Sr2Pd4PSb3 [P-4m2], Cd substituting for Sb (4-fold site), 1 in 12 | OFR2 (remark: doubtful: it includes the strain energy of another functional's geometry) | substitution energy 0.7 eV
La2FeCoCGe2 [Cm], (010) surface, 8.0 Å film | HSE06 hybrid DFT (remark: doubtful: it includes the strain energy of another functional's geometry) | surface energy 1.7 J/m2
La8Bi2Sb3AsTe2 [P-1, No. 2] | DFT (PBEsol) | density of states within about 0.4 eV of the Fermi level 0.347 states/eV per atom | energy of mixing from La4BiAs2Te and La4BiSb2Te in the P-1 structure -0.659 meV/atom
FrGaSSe(1 0 0) slab [P-1, No. 2], 16.6 Å thick film | DFT (PBEsol) | electron affinity 2.9 eV
Pd4Ni4Pt [I4/mmm, No. 139] | HSE06 hybrid DFT | net moment 0.6 μB/atom
Ba2SrZn [P4/mmm], neutral Zn interstitial, 32-atom cell | v2-sregTM | density of states within about 0.4 eV of the Fermi level 1.133 states/eV per atom
UB12(0 0 1) slab [Fm-3m, No. 225], 3.7 Å thick film | HISS | theoretical band gap 0.0 eV; vs experiment: bulk UB12 (Fm-3m): band gap = 0 eV (a metal, no gap)
ordered Ta0.5Nb0.5Ru [P4/mmm, No. 123] | optPBE-vdW | volume 16 Å³/atom